Simulation summary

Q: What does DFT (PBEsol) give for SrMg6Y in P4/mmm?
A: The volume is 26.9 Å³/atom.

Task: estimate the DFT (r2SCAN) result for TaV2Ge6 (tantalum vanadium germanide) in C222, #21.
Answer: volume 15.0 Å³/atom

Task: estimate the PET-OMat-S (machine-learned potential) result for intermetallic SrIrZn in Imma, #74.
Answer: volume 20.1 Å³/atom

Q: What does DFT (PBEsol) give for NaS3 (sodium hexasulfide) in Imm2, #44?
A: The volume is 22.4 Å³/atom.

Q: What does PBEsol+D3 give for Mg3ZnTe4 (magnesium zinc telluride) in Cm, #8?
A: The volume is 31.0 Å³/atom.

Task: estimate the MACE-MPA-0 (machine-learned potential) result for CdCl2H2O2Pb in P3m1, #156.
Answer: volume 17.8 Å³/atom

Q: What does DFT (PBEsol) give for intermetallic Ta8Ga in I4/mmm, #139?
A: The volume is 17.4 Å³/atom.

Q: What does PET-OMat-S (machine-learned potential) give for CdHgMn2Te4 (cadmium mercury manganese telluride) in P3m1, #156 (remark: not the ground state)?
A: The volume is 34.4 Å³/atom.

Q: What does r2SCAN+D4 give for Rb2Cd2F4BrCl in I4mm?
A: The volume is 23.4 Å³/atom.

Task: estimate the DFT (PBEsol) result for As2Ga7P4Sb in R3m, #160.
Answer: volume 21.9 Å³/atom

Q: What does N12 give for GdCuMnGe2 (gadolinium copper manganese germanide) in I-4m2, #119?
A: The volume is 16.7 Å³/atom.

Q: What does DFT (r2SCAN) give for LiBaAs (lithium barium arsenide) in P6_3/mmc, #194?
A: The volume is 27.3 Å³/atom.

Task: estimate the DFT (LDA) result for Ni4Sn5Ge3 in P-43m.
Answer: volume 17.6 Å³/atom

Task: estimate the DFT (PBEsol) result for defect chalcopyrite cadmium indium telluride in I-4, #82.
Answer: volume 34.5 Å³/atom
When it is measured, the volume is 34.10 Å³/atom (diffraction).

Task: estimate the DFT (LDA) result for CaIn2Se4 (calcium indium selenide) in I422, #97.
Answer: volume 25.7 Å³/atom

Task: estimate the r2SCAN+rVV10 result for Cl4GaMoO in C2, #5.
Answer: volume 22.7 Å³/atom

Q: What does hybrid DFT (HSE06) give for AgCs2AlF6 in Fm-3m?
A: The volume is 16.9 Å³/atom.

Q: What does DFT (PBEsol) give for NaY2AgSe4 in P2/m (at 1 GPa)?
A: The volume is 23.4 Å³/atom.

Q: What does DFT (PBEsol) give for Sc2InAlN4 (scandium indium aluminum nitride) in P4mm, #99 ((001)-plane biaxial strain: +2.25%)?
A: The volume is 11.2 Å³/atom.

Task: estimate the PET-MAD-S 1.6 (machine-learned potential) result for Ge2HfO8Ti in Pmmm, #47.
Answer: volume 10.4 Å³/atom

Q: What does DFT (r2SCAN) give for InGa3N4 (indium gallium nitride) in Pm, #6?
A: The volume is 12.4 Å³/atom.

Q: What does PET-OMAD-S (machine-learned potential) give for BaAg2S2 in I41/amd?
A: The volume is 25.7 Å³/atom.
Measurements on BaAg2S2 (P-3m1) find a volume of 23.97 Å³/atom (diffraction).

Q: What does SevenNet-l3i5 (machine-learned potential) give for Zr3PbO8 (zirconium lead oxide) in I-42m, #121?
A: The volume is 12.1 Å³/atom.

Q: What does DFT (r2SCAN) give for BaZrN2 (barium zirconium nitride) in P4/nmm, #129 (at a pressure of 12 GPa)?
A: The volume is 16.6 Å³/atom.

Task: estimate the rVV10 result for NbOI2 (niobium oxide diiodide) in C2/m, #12.
Answer: volume 27.5 Å³/atom

Task: estimate the optB86b-vdW result for MoN2 (molybdenum dinitride) in P-6m2, #187.
Answer: volume 9.5 Å³/atom

Task: estimate the PBEsol+D3 result for SrCu2O2 in I41/amd (-1% uniaxial strain along [001]).
Answer: volume 13.8 Å³/atom

Q: What does DFT (PBEsol) give for Zr3Rh2In3 in P-62m?
A: The volume is 19.5 Å³/atom.

Q: What does PET-MAD-S 1.6 (machine-learned potential) give for BaSbH in R3m?
A: The volume is 30.3 Å³/atom.

Task: estimate the SevenNet-0 (machine-learned potential) result for KCO2H in Cmcm, #63.
Answer: volume 14.6 Å³/atom

Task: estimate the hybrid DFT (HSE06) result for CsCa2TaO5 (cesium calcium tantalum oxide) in Immm, #71.
Answer: volume 15.0 Å³/atom

Q: What does PET-OMAD-S (machine-learned potential) give for V3SnN (vanadium tin nitride) in Pm-3m, #221?
A: The volume is 12.5 Å³/atom.